Computed values

Compound; Space group; System; Theory; Remark; Result; experiment
Bi2GeTe4; R-3m; (0001) surface, slab: large; the study of adsorption in HSE06 (starting from r2SCAN+rVV10's structures); -; E_ads(H) from HSE06 1.29 eV; -
Ca₃GeN; Pm3̄m; -; r2SCANh; the magnetic order is undecided; "largest site-resolved magnetic moment 0.36 Bohr magnetons; magnetic polarization J 0.07 T; lowest energy among non-FM spin configurations, referenced to FM 13 meV per magnetic atom"; -
YPd4In6; P-6m2; no spin; DFT-r2SCAN; -; "ρ 8.86 g/cm3; atomisation energy per atom 3.74 eV per atom; density of states at the Fermi level 0.374 per eV per atom"; -
Cu₂MoO₄; P1̄; non-spin-polarized; DFT-r2SCAN; -; "ρ 5.19 g/cm3; atomisation energy per atom 4.92 eV per atom"; -
B2 YMg (110) surface; Pm3̄m; -; r2SCAN+rVV10; -; WF 3.73 eV; -
C15 ScAl2; Fd-3m; -; r2SCAN+rVV10; -; "G 81 GPa; modulus of elasticity 190 GPa"; -
TaNi₂; I4/mmm; -; DFT-r2SCAN; -; atomic volume 12.9 A^3/atom; volume = 13.11 Å³/atom (diffraction)
Mg4TiN4; Cmcm; neutral N vacancy; DFT-r2SCAN; -; total magnetic moment change ΔM upon vacancy formation 1 Bohr magnetons; -
Zr₂TaC₃; I4/mmm; -; DFT-PBEsol; -; atomic volume 12.1 A^3/atom; -
TiNb₄In; Cmmm; -; DFT-PBEsol; -; "G 58 GPa; modulus of elasticity 155 GPa"; -
Ru15InB24; P3m1; compare: mixture; DFT (LDA); -; "volume V calculated within the local density approximation (LDA) 9.24 A^3/atom; energy of formation ΔEf (DFT-LDA) -0.228 eV per atom"; -
Mn₄Ru₃Ga₂ (110) surface; P1̄; -; DFT-r2SCAN; -; E_surf 2.03 J/m^2; -
Pt₃B (101̄0) surface; P6/mmm; -; DFT-r2SCAN; -; WF 4.95 eV; -
Sc₄Sb₃Se; Cmmm; -; DFT-PBEsol; -; "mean specific surface energy of the Wulff polyhedron 0.578 J/m^2; particle flatness (Wulff model) 1; elongation of the equilibrium crystal shape 1.08; particle sphericity from the Wulff construction 0.81; formation energy of a 5 nm nanoparticle -1.036 eV per atom"; -
WSi₁₅C₁₆; Cm; -; DFT-r2SCAN; -; "ρ 3.91 g/cm3; E_hull (compound itself excluded from the hull) 133 meV per atom; atomisation energy per atom 6.40 eV per atom"; -
RbInSb; P-3m1; -; r2SCAN+rVV10; -; "G 5 GPa; modulus of elasticity 12 GPa"; -